crystal & symmetry & functional & volume [Å³ per atom] & experiment \\
\hline
ordered Cd0.5Zn0.5S & Cm & MACE-MPA-0 (machine-learned potential) & 23.0 & - \\
cubic perovskite TiCaO3 & - & r2SCAN & 11.4 & TiCaO3 (Pnma): volume 11.18 Å³/atom (diffraction) \\